Simulation summary

DFT-PBE predicts that cubic Cu1 Ga2 (space group Fm-3m) has a formation energy from the elements of 0.0 eV/atom.
TPSS gives Ba2LaSbO6 (space group C2/m) (remark: doubtful: it includes the strain energy of another functional's geometry) an energy relative to the R-3 phase of -0.03 meV per atom.
LAK gives rhombohedral Cd1 Hg1 S1 Se1 (space group R3m) (+2.4% [0001] uniaxial strain) a mean atomic volume of 29 Å³/atom.
PET-MAD-S 1.6+D3(BJ) (machine-learned potential) gives KSrCO3F (space group P-6m2) (-0.75% uniaxial strain along [0001]) an energy difference ΔE with respect to the unstrained lattice of 0.309 meV per atom and a longitudinal stress in uniaxial tension (+) or compression (−) of -0.849 GPa.
DFT-PBE gives rhombohedral B3 In1 P4 (space group R3m) a formation energy from the elements of -0.1 eV/atom.
DFT-r2SCAN predicts that cubic C1 Cu3 Hg1 (space group Pm-3m) (-1.2% biaxial strain parallel to (001)) has a theoretical VBM–CBM gap of 0.0 eV.
DFT-r2SCAN predicts that orthorhombic Lu2 Nb1 O8 Ta1 (space group Immm) (+2.4% [001] uniaxial strain) (remark: doubtful) has a conduction-band effective mass of 1.08 m_0.
rev-vdW-DF2 gives tetragonal Hf1 O3 Pb1 (space group P4mm) (remark: doubtful) a theoretical VBM–CBM gap of 2.3 eV. As measured, Hf1 O3 Pb1 (perovskite, Pbam) has a band gap of 3.4 eV (optical measurement).
PET-OMAD-S+D3(BJ) (machine-learned potential) gives GaAl2B3N6 (space group Amm2) a formation energy from the elements of -0.8 eV/atom.
PBE+D3(BJ) predicts that orthorhombic SiS$_{2}$ (-2.25% [010] uniaxial strain) has a theoretical VBM–CBM gap of 2.6 eV.
DFT-r2SCAN gives rock-salt RbCl (space group Fm-3m) (at 3 GPa) a melting point of 1118 K. When RbCl (NaCl structure, Fm-3m) at ambient pressure is measured, the melting point is 990 K.
SevenNet-0 (machine-learned potential) predicts that LaLuSi2O7 (space group C2) has a mean atomic volume of 14 Å³/atom.
DFT-PBE predicts that orthorhombic As1 Ga1 In1 Sb1 (space group Pmm2) (-2.4% biaxial strain parallel to (001)) (remark: without LO-TO splitting) has a highest Γ-point phonon frequency of 222 cm^-1.
rev-vdW-DF2 gives trigonal Cd2 Se3 Zn1 (space group P3m1) (remark: doubtful: it includes the strain energy of another functional's geometry) a formation energy from the elements of -0.6 eV/atom.
DFT-PBEsol predicts that orthorhombic B4 Hf1 Mg1 (space group Pmmm) has a mean atomic volume of 10 Å³/atom.
DFT (LDA) gives rhombohedral Mg1 Se2 Zn1 (space group R3m) a hole conductivity effective mass (directional harmonic mean) of 0.294 m_0, a Hill shear modulus of 20.95 GPa, a Hill Young's modulus E$_{H}$ of 56.28 GPa, an elastic constant C$_{11}$ of 94.02 GPa and an elastic constant C$_{12}$ of 44.38 GPa.